At the MACE-MPA-0 (machine-learned potential) level, Hg2Mn3Se4Te in No. 44 shows a frequency of the lowest Γ-point optical mode (negative values denote imaginary frequencies) of 20.08 cm-1.
According to rev-vdW-DF2, B4N2PSb in Cm (-2% biaxial strain in the (100) plane) has an average volume per atom of 11.2 Å³ per atom.
At the DFT-HSE06 level, alpha-Ga2O3 (ε_biax = -1.2% in the (10-10) plane) (remark: doubtful) shows a hole effective mass mh* harmonically averaged over directions of 1.289 m_e.
At the DFT (LDA) level, KMn2Br7 in No. 65 (remark: not the ground state) shows a maximum local spin moment of 3.816 μ_B.
According to DFT-PBEsol, a sheet of WCrO6 has a calculated smallest valence-to-conduction band gap at the same k-point of 1.262 eV.
At the QSGW level, CaInCl3 in R3m shows a calculated smallest valence-to-conduction band gap at the same k-point of 6.728 eV.
At the MN15 level, HfZrTi2O8 in No. 89 shows a calculated bandgap energy of 6.64 eV.
At the HSE06+D3 level, CH3SiNO in Pnma shows an average volume per atom of 13.2 Å³ per atom.
According to PET-OMat-S (machine-learned potential), Co3Pd5 in No. 123 has a frequency of the lowest Γ-point optical mode (negative values denote imaginary frequencies) of 61.58 cm-1.
At the DFT-r2SCAN level, Au in Fm-3m (+1.5% biaxial strain in the (111) plane) (remark: doubtful) shows a strain energy of 0.727 meV per atom.
According to HSEsol, LiZrRhSi in No. 216 (remark: doubtful) has an electron effective mass m* of 0.81 m_e.
According to DFT-PBEsol, Mg4P2ClI in R-3m has a calculated smallest valence-to-conduction band gap at the same k-point of 1.477 eV.
At the DFT (LDA) level, KTlBiH in No. 156 (remark: without LO-TO splitting) shows a highest optical phonon frequency at Γ of 1254 cm-1.
According to N12, InGa3As2P2 in No. 25 has a calculated smallest valence-to-conduction band gap at the same k-point of 0.800 eV.
According to LDA+U, Sr2FeO4 in No. 139 (+−+− spin arrangement) has a magnetic moment per atom of 0.00 μB/atom.
According to r2SCAN+rVV10, Be2Mg3Se2Te3 in R3m (+2% biaxial strain in the (0001) plane, other dimensions held) has a hole effective mass mh* harmonically averaged over directions of 0.501 m_e, a strain energy of 6.691 meV per atom and an avg. in-plane stress (+ = tension) of 2.009 GPa.
At the r2SCAN+rVV10 level, BSe in No. 42 shows a calculated smallest valence-to-conduction band gap at the same k-point of 3.262 eV.
According to DFT-HSE06, SiTe in No. 36 (-0.75% strain applied along the [001] axis) has a calculated bandgap energy of 0.87 eV. Experiment gives unstrained SiTe (amorphous) an optical gap of 1.24 eV (mobility edge to mobility edge transition, pump-probe reflectivity).
According to DFT-HSE06, Rb2MnFeC6N6 in No. 225 (ε = +1% along [111], all other strain components zero) has a magnetic moment per atom of 0.06 μB/atom.
According to DFT-r2SCAN, Lu3CP in Cmcm has a Debye temperature from elastic constants of 320.8 K.
According to PET-OMat-S (machine-learned potential), Cs2ZnClI3 in Immm has a compression modulus of 10 GPa.
According to DFT-PBEsol, FeCo2Ge in No. 123 (ε_biax = -1.6% in the (001) plane) has a magnetic moment per atom of 1.26 μB/atom. In experiments on unstrained FeCo2Ge (Fm-3m), the saturation moment per atom is 1.498 μB (polycrystal, saturation magnetization).
According to DFT-PBEsol, FeRuGa in No. 38 has a lattice constant a of 4.106 angstrom, a lattice parameter b of 2.935 angstrom, a unit-cell edge length c of 12.41 angstrom, a mass density of 10.06 g/cm^3 and an average nearest-neighbor distance ⟨dNN⟩ of 2.492 angstrom.
At the rMS-RPBEl level, La4Ge2SSe in No. 74 (Imma ordering, 62% unlike pairs) (remark: doubtful: it includes the strain energy of another functional's geometry) shows an energy relative to the P2/m ordering of -11.00 meV per atom.